DFT results

Sr3Bi2Se4Te2 (#166), fixed Sr3Bi2S4Te2 cell by HSE06+D3(BJ) → bulk modulus 67 GPa
CaN6 (#70), (100) biaxial strain, ε = -1.2% by DFT-PBEsol → electron effective mass 0.80 electron masses
zircon GdVO4, uniaxial ε_[110] = +1.5%, ε_⊥ = 0 by DFT-r2SCAN → largest spin moment on one atom 6.751 μB
Hf2ZrNiSi4 (#25) by DFT-PBEsol → volume 16 Å³ per atom
Ir3Rh3Pt2Al8 (#42), Fmm2 chemical order, 43% hetero-pairs by DFT-r2SCAN → volume 14 Å³ per atom
rock-salt TiC (#225), under uniaxial strain of +1% in the [110] direction by DFT-PBEsol → volume 10 Å³ per atom; vs observed: unstrained TiC (Fm-3m): volume = 10.13 Å³/atom (diffraction)
Ca3Mg2Li2P4 (#164) by DFT-HSE06 → onset of strong absorption (10 per μm) 3.026 eV, reflectance at 589 nm 24.37 %, refractive index at 589 nm 2.950, extinction coefficient at 589 nm 0.000, refractive index at 193 nm 1.917, extinction coefficient at 193 nm 2.416
Eu3TiPt4 (#123) by PET-OMat-S (machine-learned potential) → formation energy -0.9 eV per atom